DFT results

- Hg4CdS5 (space group P3m1): r2SCAN + spin-orbit coupling (remark: The undoped crystal's own electrons and holes change the coefficient by 10 μV/K or more up to 10¹⁹ per cm³ at 300 K, up to 10²⁰ at 600 K and up to 10²⁰ at 900 K, and the second set's often at heavier doping and lower temperature too. Those values, of which some even have their sign reversed, hang on the gap, and on giving electrons and holes the same relaxation time. r2SCAN usually makes a gap too narrow. HSE06 gives these bands a gap of 0.64 eV) thermoelectric power of the undoped crystal at 300 K -135 μV K⁻¹, thermoelectric power of the undoped crystal at 600 K -109 μV K⁻¹, thermoelectric power of the undoped crystal at 900 K -90 μV K⁻¹
- pyrite-type PtN2: r2SCAN meta-GGA (remark: without LO-TO splitting) maximum zone-center phonon frequency (no LO-TO splitting) 903 1/cm [measured: highest zone-centre phonon 891 cm⁻¹ (Raman)]
- Ba2ZrTaS6 (space group P21/c): r2SCAN + spin-orbit coupling (remark: The undoped crystal's own electrons and holes change the coefficient by 10 μV/K or more up to 10²¹ per cm³ at 300 K, up to 10²¹ at 600 K and up to 10²¹ at 900 K, and the second set's often at heavier doping and lower temperature too. Those values, of which some even have their sign reversed, hang on the overlap, and on giving electrons and holes the same relaxation time. r2SCAN can close a real gap. HSE06 gives these bands no gap) undoped electrical conductivity over relaxation time along the best-conducting direction at 300 K 200 ×10¹⁸ per Ω m s, undoped electrical conductivity over relaxation time along the best-conducting direction at 600 K 200 ×10¹⁸ per Ω m s, undoped electrical conductivity over relaxation time along the best-conducting direction at 900 K 190 ×10¹⁸ per Ω m s, undoped electrical conductivity normalised by relaxation time τ (second principal axis, 300 K) 200 ×10¹⁸ per Ω m s, undoped electrical conductivity normalised by relaxation time τ (second principal axis, 600 K) 190 ×10¹⁸ per Ω m s, undoped electrical conductivity normalised by relaxation time τ (second principal axis, 900 K) 190 ×10¹⁸ per Ω m s
- spinel CdIn2O4 (space group Fd-3m): r2SCAN meta-GGA ΔE_hull 0.0 meV/atom, atomization energy per atom 4.16 eV per atom, mass per unit volume 6.93 g/cm3 [measured: density 6.92 g/cm³ (spinel, powder)]
- Hf3N4 (space group C2/m): r2SCAN meta-GGA static relative permittivity 42.9 [measured: Hf3N4 (amorphous): static permittivity 30 (film, grown by atomic layer deposition)]
- BaZn(SeO4)2 (space group R-3): r2SCAN meta-GGA average on-site IFC (Ba) 65 N/m, average on-site IFC (Zn) 124 N/m, average on-site IFC (Se) 938 N/m, average on-site IFC (O) 258 N/m
- CaMg14NiO16 (space group Pmmm), at 600 K: r2SCAN+U κph 11 W/m-K, lattice thermal conductivity κ_pure of isotopically pure material 11 W/m-K, lattice thermal conductivity at a grain size of 100 nm 6.8 W/m-K, lattice contribution to the thermal diffusivity 2.8 mm²/s, heat capacity at constant volume (Cv) 4.00 MJ/(m³ K), heat-capacity-weighted anharmonic phonon linewidth as a percentage of frequency 2.7
- Sn5TeSe4 (space group C2/m), hole transport: HSE06 + spin-orbit coupling 600 K Seebeck coefficient when doped to 1e+18 carriers per cubic centimeter -3 μV K⁻¹, 600 K Seebeck coefficient when doped to 1e+19 carriers per cubic centimeter 116 μV K⁻¹, 600 K Seebeck coefficient when doped to 1e+20 carriers per cubic centimeter 119 μV K⁻¹, 600 K Seebeck coefficient when doped to 1e+21 carriers per cubic centimeter 66 μV K⁻¹